Pb₂HfTiO₆ (P4mm) | r2SCANh | total magnetic moment per atom: 0.00 μB/atom
Sc₃Ni₂Cu₅Zn₄ (R-3m) | r2SCAN | incompressibility: 117 GPa
Y₃Co₂N₃ (I4/mmm) | r2SCAN (remark: the magnetic order is undecided) | max. atomic moment: 1.48 Bohr magnetons | saturation magnetisation μ_0M_s: 0.00 T | modulus of the electron spin polarization P(E_F): 0.0 % | E(lowest non-FM order) − E(FM): -1 meV per magnetic atom
K2CrSe2 (Cmcm) | PBE | ρ: 3.14 g/cm³ | E_hull (compound itself excluded from the hull): 102 meV atom⁻¹ | cohesive energy: 3.02 eV/atom
Th₄Ni₃Ir (P2₁/m), nonmagnetic calculation | r2SCAN | ρ: 12.25 g/cm³ | cohesive energy: 6.16 eV/atom | Fermi-level density of states: 0.809 per eV per atom
EuPtSi (Pnma) | r2SCAN | cell volume per atom: 19.6 Å³ per atom
ZrMoI₂Cl₅ (Pc) | r2SCAN+U | max. atomic moment: 2.16 Bohr magnetons | saturation magnetisation μ_0M_s: 0.00 T | E(lowest non-FM order) − E(FM): -123 meV per magnetic atom
HfZnGeO (P4/nmm) | HSE06 | total magnetic moment per atom: 0.00 μB/atom
Ti₂BeSi₂ (Immm) | PBE | formation energy per atom: -0.62 eV/atom
Sb₄Te₃ (R-3m) | r2SCAN+rVV10 | cell volume per atom: 32.2 Å³ per atom; vs expt.: volume 31.50 Å³/atom (293 K, diffraction)
niobium tetratelluride (NbTe₄) (P4/mcc) | r2SCAN | ρ: 6.63 g/cm³ | E_hull (compound itself excluded from the hull): 19 meV atom⁻¹ | cohesive energy: 3.46 eV/atom | Fermi-level density of states: 0.29 per eV per atom
L12 ScPt₃, compare: mixture | RPBE | volume calculated with the RPBE functional: 16.39 Å³ per atom | E_form (GGA-RPBE): -1.022 eV/atom; vs expt.: volume 15.45 Å³/atom (diffraction), formation enthalpy -380 kJ/mol
NaLi₂Bi (P6₃/mmc) | PBE | calculated direct band gap: 0.22 eV
CsPbInSe₃ (Cmcm) | PBE | formation energy per atom: -0.79 eV/atom
TlAlBr₄ (Pnna) | r2SCAN+rVV10 | formation energy per atom: -1.21 eV/atom
WMn₂B₂ (I4/m) | r2SCAN | formation energy per atom: -0.35 eV/atom
ScCoSi₂ (Cmcm) | r2SCAN | formation energy per atom: -0.69 eV/atom
cesium hexafluorocobaltate(IV) (Cs₂CoF₆) (Fm-3m), element: Co | r2SCAN+U+V (U and V by linear response) | energy gap at the r²SCAN+U+V level: 4.13 eV
B2O3 (P32) | HSE06 | cell volume per atom: 7.3 Å³ per atom; vs expt.: B2O3 (P3121): volume 9.05 Å³/atom (diffraction)
Cu₂TcOCl₄ (C2/m) | r2SCAN+rVV10 | formation energy per atom: -0.88 eV/atom
rubidium hexachlorotechnetate(IV) (Rb₂TcCl₆) (Fm-3m) | r2SCAN+rVV10 | maximum spin polarization of the current over all directions: 0.0 % | largest altermagnetic splitting between spin-up and spin-down bands: 0.00 eV | avg. altermagnetic splitting ΔE_avg: 0.000 eV
copper diselenite (CuSe₂O₅) (C2/c) | r2SCAN+rVV10 | formation energy per atom: -0.81 eV/atom
wurtzite-derived Zn₂PN₃ | HSE06 | formation energy per atom: -0.47 eV/atom
TlAuS₂ (Imma) | r2SCAN | cell volume per atom: 23.1 Å³ per atom
Ca3SeS2 (P-3m1) | r2SCAN | total magnetic moment per atom: 0.00 μB/atom
AgAuI2 (C2/m) | r2SCAN+rVV10 | total magnetic moment per atom: 0.00 μB/atom
Co₉In₂Ga₈ (I4/mmm) | r2SCAN | max. atomic moment: 0.77 Bohr magnetons | saturation magnetisation μ_0M_s: 0.02 T | modulus of the electron spin polarization P(E_F): 1 %
Tl₂Ag₃InTe₄ (P2₁/m) | r2SCAN+rVV10 | rigidity modulus: 8 GPa | elastic modulus (E): 22 GPa
MgCdSiS₄ (I-4) | HSE06 | calculated direct band gap: 4.26 eV
ZrTa₆B₄C₅ (P-6m2) | r2SCAN | total magnetic moment per atom: 0.00 μB/atom
Suzuki phase Na₆MnCl₈ | r2SCAN+U (remark: the magnetic order is undecided) | total magnetic moment per atom: 0.00 μB/atom
Na₂HgS₂ (I4/mmm) | r2SCAN | ρ: 2.86 g/cm³ | cohesive energy: 2.60 eV/atom